Within optB88-vdW, orthorhombic TiCrO4 (space group #65) is found to have a total magnetic moment per atom of 0.33 Bohr magnetons per atom.

The (001) surface of tetragonal Nb5Te4 (space group #87) (7.3 Å slab) was studied in PBEsol, where its electron work function equals 4.19 eV.

Zr4CuHg (space group P4/mmm) was studied in PBE, where its lattice parameter along the a axis equals 3.205 Å and its length of lattice vector c equals 12.25 Å.

Within PBE, a (11-20) film of WTiC2 (about 8 Å thick ({110} on the underlying cubic axes), with Hf for the outermost Ti) is found to have an electron work function of 3.73 eV.

Pb substituting for Al in B20 PtAl (space group P213) (1 in 16) was studied in r²SCAN+rVV10, where its density of states within about 0.4 eV of the Fermi energy equals 0.118 states/eV per atom.

tetragonal VTaC2 (space group #123) was studied in PBEsol (remark: doubtful: it includes the strain energy of another functional's geometry), where its formation energy from the elements equals -0.52 eV/atom.

The V_{N}[0] defect (4-fold site) in monoclinic GaB2N2As (space group #8) (36-atom supercell, elemental reference states) was studied in LDA, where its formation enthalpy equals 4.40 eV.

The (001) surface of monoclinic NaBiO2 (space group #15) (7.2 Å slab) was studied in PBEsol, where its electron affinity (EA) equals 3.15 eV.

Within PET-OMat-S (machine-learned potential), Ni2GeSi (space group Pmn21) is found to have a bulk modulus B of 148 GPa.

The H_{i}[0] defect in spinel Hf3N4 (supercell of 28 atoms, under nitrogen-rich conditions) was studied in r²SCAN+rVV10 (remark: doubtful: it includes the strain energy of another functional's geometry), where its formation enthalpy equals 1.19 eV.

The (11-20) surface of hexagonal HfAl (space group #187) (9.2 Å slab) was studied in PBE, where its electron work function equals 3.23 eV.

cubic Ge3As4 (space group #215) was studied in PBE, where its longitudinal sound velocity v_l (polycrystalline) equals 4.076 km s⁻¹, its transverse acoustic velocity v_T in polycrystalline form equals 2.349 km s⁻¹ and its θ_D from elastic constants equals 269.0 K.

Within TPSS, the Al_{Zn} defect in orthorhombic ordered Mg0.5Zn0.5S0.75Te0.25 (space group #38) (substitution level 1/8) is found to have a theoretical largest spacing between adjacent energy levels near the Fermi level of 1.160 eV and a theoretical gap between the highest occupied and lowest unoccupied levels of 0.000 eV.

rhombohedral Sc4SbAs3Se8Te4 (space group #160) was studied in PET-OMAD-S+D3(BJ) (machine-learned potential), where its bulk modulus B equals 56 GPa.

The (11-20) surface of rhombohedral AgSnSe2 (space group #166) (8.1 Å slab) was studied in PBE, where its valence band maximum below the vacuum level equals 5.05 eV.

Within PBE, C substituting for N (site 1 of 2) in beta-Si3N4 (space group P63/m) (1 in 16) is found to have a theoretical largest spacing between adjacent energy levels near the Fermi level of 2.516 eV and a theoretical gap between the highest occupied and lowest unoccupied levels of 0.509 eV. When undoped Si3N4 (amorphous) is measured, the band gap is 5.0 eV (298 K).

A nanosheet of graphite (C) (space group #194) (number of layers: 4) was studied in rev-vdW-DF2, where its mean distance to the closest neighbouring atom equals 1.425 Å, its thickness d from the bottommost to the topmost atom equals 10.03 Å and its average spacing between neighboring layers equals 3.342 Å.

Within MS2, B substituting for C in magnesite (MgCO3) (space group R-3c) (12.5% B) is found to have a total magnetic moment per cell of 1 μB and a maximum atom-resolved spin moment of 0.248 μB.

Within PBEsol, the (010) surface of InTe (space group C2/m) (8.8 Å film) is found to have a surface energy σ of 0.28 J/m^2.

Within PBE0, zinc-blende InP is found to have a theoretical largest spacing between adjacent energy levels near the Fermi level of 2.021 eV and a theoretical gap between the highest occupied and lowest unoccupied levels of 2.021 eV. As measured, InP (F-43m) has a band gap of 1.35 eV (sphalerite, at Γ).

Within PBE, the V_{Zn}[0] defect (site 3 of 3) in trigonal ordered Cd0.25Zn0.75O (space group #156) (32-atom simulation cell) (remark: doubtful: the moment doesn't fit the electron count, so bands are partly filled on this k-mesh) is found to have a total magnetic moment per cell of 1.76 μB and a maximum atom-resolved spin moment of 0.277 μB.

monoclinic ordered SnS0.5TeSe0.5 (space group #10) was studied in HSE03, where its theoretical bandgap equals 0.00 eV.

hcp Li (space group #194) was studied in MEAM (force field), where its mean atomic volume equals 21.3 Å³ per atom. In the lab, it shows a volume of 21.34 Å³/atom (78 K, diffraction).

A nanosheet of tungstenite (WS2) (space group #194) (number of layers: 3) was studied in LDA, where its electron affinity (EA) equals 4.29 eV. As measured, WS2 (R3m) has an electron affinity of 3.62 eV (film, 1 layer, inverse photoemission with UPS).